Simulation summary

Compound, Space group, System, experiment, Theory, Remark, Result
trigonal Ti₂N₂Se, #164, -, -, HSE06, -, density of states within about 0.2 eV of the Fermi level 0.059 states/eV per atom
tetragonal Cs₂TeCl₄I₂, #139, at 4.5 GPa, -, r²SCAN, -, static permittivity 8.1
PbZn3S4, P-43m, -, -, PBEsol, without LO-TO splitting, top optical phonon 299 cm⁻¹
hexagonal Ti-Al compound TiAl₂, #180, -, -, PET-MAD-S 1.6 (machine-learned potential), without LO-TO splitting, top optical phonon 364 cm⁻¹
orthorhombic sodium lead iodide Na₂PbI₄, #65, +1.2% biaxial strain in the (001) plane, -, r²SCAN, -, "energy relative to the unstrained cell 0.781 meV/atom; mean in-plane stress, positive in tension 0.261 GPa"
Nb4GePN2, P-6m2, -, -, PET-OMat-S (machine-learned potential), without LO-TO splitting, top optical phonon 470 cm⁻¹
monoclinic iron nickel sulfide FeNi₂S₄, #12, -, -, PBEsol, doubtful: it relaxed to a cell whose proportions differ from the given one's by over 8%, energy of formation -0.47 eV per atom
hexagonal magnesium titanium gold silicide MgTiAu₂Si₂, #187, -, -, HSE06, -, net moment 0.01 μB per atom
NbNi2, Cmcm, -, -, HSE06, doubtful, volume 12.9 Å³ per atom
orthorhombic Ti-Ir compound TiIr, #65, -0.75% biaxial strain in the (001) plane, -, MACE-MPA-0 (machine-learned potential), -, "energy relative to the unstrained cell 2.013 meV/atom; mean in-plane stress, positive in tension -2.865 GPa"
Cs3Na3P2, R-3m, -, -, PET-OMat-S (machine-learned potential), -, energy of formation -0.24 eV per atom
rhombohedral magnesium oxide MgO, #160, -, MgO (Fm-3m): band gap = 7.83 eV, HISS, -, calculated smallest direct gap 6.255 eV
tetragonal Ni-Ag-In compound NiAgIn₄, #123, at 1.5 GPa, -, HISS, -, lowest optical phonon at the zone centre (negative if imaginary) 76.36 cm⁻¹
CuInSn, P4/nmm, -, -, BEEF-vdW, without LO-TO splitting, top optical phonon 146 cm⁻¹
HfLi3CuZn, R3m, -, -, PBEsol, without LO-TO splitting, top optical phonon 643 cm⁻¹
wolframite-type ZnWO₄, -, -, "volume = 11.07 Å³/atom (293 K, diffraction)", LDA, -, volume 10.6 Å³ per atom
tetragonal Y-Fe-In compound Y₃Fe₂In, #123, -, -, r²SCAN, doubtful: it relaxed to a cell whose proportions differ from the given one's by over 8%, volume 23.1 Å³ per atom
tetragonal B₄P₂AsSb, #115, -, -, PBEsol, without LO-TO splitting, top optical phonon 745 cm⁻¹
Rb2KNaPt2C4, Cm, -, -, PBEsol, -, bulk modulus 41 GPa
tetragonal NaBa₄CuC₂O₁₀, #121, at 12 GPa, -, r²SCAN, -, volume 12.9 Å³ per atom
Ge3Si, R-3m, -, -, PBEsol, -, lowest optical phonon at the zone centre (negative if imaginary) 53.39 cm⁻¹; mean lattice thermal conductivity at 300 K 36.93 W/(m K); lattice thermal conductivity across the c axis at 300 K 41.28 W/(m K); lattice thermal conductivity along the c axis at 300 K 28.23 W/(m K); mean lattice thermal conductivity at 300 K with a single isotope of each element 41.08 W/(m K)
Ag3Au3TaNbS8, C222, -, -, r2SCAN+D3(BJ), -, volume 26.1 Å³ per atom
tetragonal potassium cesium lithium sulfide KCsLi₂S₂, #99, -, -, r²SCAN, -, mean electron mass 0.40 electron masses
orthorhombic Li-Zn-Ga-Al compound LiZn₂GaAl, #22, -, -, MACE-MPA-0 (machine-learned potential), -, highest zone-centre vibration of the computed cell 248.0 cm⁻¹